formula & space group & system & experimental value & theory & remark & result \\
\hline
monoclinic NiPd2Sn4 & Cm, monoclinic & - & - & HISS & - & density of states within about 0.2 eV of the Fermi level 0.279 states/eV per atom \\
hexagonal BaFe2Si & P63/mmc, hexagonal & - & - & DFT (PBEsol) & - & elastic constant C33 129.8 GPa; elastic constant C44 11.72 GPa; largest spin moment on one atom 0.909 μB; Poisson's ratio (Hill average) 0.331 \\
rhombohedral Zr6CSb & R-3, rhombohedral & - & - & HSE06 hybrid DFT & - & bulk modulus 117 GPa \\
orthorhombic FeC4O4 & Ibam, orthorhombic & uniaxial [100] strain of -2% & - & MS-PBEl & - & hole mass (harmonic mean over directions) 3.444 m_e \\
CuSnZn2O4 & Pmm2 & - & - & WC & doubtful: the smearing may have much effect on the result & spin polarisation near the Fermi level -73.76 %; largest spin moment on one atom 0.479 μB \\
orthorhombic Ce2O2Cl5 & Cmmm, orthorhombic & ε_biax = -2.25% in the (010) plane & - & HSE03 & - & calculated band gap 0.00 eV \\
orthorhombic Ag3Cu3Pt & Cmcm, orthorhombic & ε_biax = +0.5% in the (100) plane & - & DFT (PBEsol) & - & volume 14.2 Å³/atom \\
Ca2LaInS4 & P2/m & +2.4% biaxial strain in the (001) plane, other dimensions held & - & PET-OMat-S (machine-learned potential) & - & energy relative to the unstrained cell 10.16 meV/atom; mean in-plane stress, positive in tension 2.508 GPa \\
Ti6C5N & C2/m & - & - & GFN1-xTB (tight binding) & - & volume 9.7 Å³/atom \\
Ti3C2As & P63/mmc & -2% biaxial strain in the (10-10) plane & - & PET-OMAD-S (machine-learned potential) & - & energy relative to the unstrained cell 10.53 meV/atom; mean in-plane stress, positive in tension -7.341 GPa \\
Li2ZnGeS4 & Aem2 & - & - & PBEsol+D3 & doubtful: it includes the strain energy of another functional's geometry & energy relative to the I-4 order 11.81 meV/atom \\
orthorhombic CaIrNi & Imma, orthorhombic & - & - & DFT (PBEsol) & - & energy of formation -0.36 eV/atom \\
hexagonal lithium gallate & P63/mmc, hexagonal & - & LiGaO2 (Pna21): band gap 5.6 eV (powder, optical band gap) & PBEsol+SOC & - & calculated smallest direct gap 2.998 eV \\
AgLiWO4 & I-4 & - & - & PET-OMat-S (machine-learned potential) & without LO-TO splitting & top optical phonon 864 cm-1 \\
tetragonal MnNi3Cu3 & I4mm, tetragonal & - & - & DFT (PBEsol) & - & density of states within about 0.2 eV of the Fermi level 1.104 states/eV per atom; spin polarisation near the Fermi level -48.41 %; largest spin moment on one atom 2.679 μB \\
rhombohedral Ga6AlAsSb6 & R3m, rhombohedral & - & - & vdW-DF2 & - & density of states within about 0.4 eV of the Fermi level 0.060 states/eV per atom \\
tetragonal Hf2GeSiO8 & P-4m2, tetragonal & ε_biax = +1% in the (001) plane & - & DFT-LDA & - & mean electron mass 0.61 m_e \\
orthorhombic Sc3Hf2TaIr6 & Cmmm, orthorhombic & - & - & MACE-MPA-0 (machine-learned potential) & - & bulk modulus 174 GPa \\
LiTiRhGe & F-43m & on the lattice of LiHfRhGe & - & r2SCAN meta-GGA & - & mean electron mass 0.86 m_e \\
chalcopyrite CuGaTe2 & I-42d & - & band gap 1.23 eV (chalcopyrite) & DFT (PBEsol) & - & calculated band gap 0.35 eV \\
stannite-type copper cadmium tin sulfide & - & uniaxial [110] strain of -0.5% & unstrained Cu2CdSnS4 (stannite, I-42m): band gap 1.29 eV (direct) & AM05 & doubtful: the gap is so narrow that the bands may be crossed or inverted & calculated smallest direct gap 0.097 eV \\
Ca2ScBiO6 & Fm-3m & - & - & r2SCAN meta-GGA & - & energy of formation -2.52 eV/atom \\
orthorhombic Nb11W & Immm, orthorhombic & - & - & r2SCAN meta-GGA & - & volume 17.8 Å³/atom \\
monoclinic GeSi7C2 & Cm, monoclinic & keeping the SnSi7C2 lattice & - & rVV10 & - & density of states within about 0.2 eV of the Fermi level 0.026 states/eV per atom \\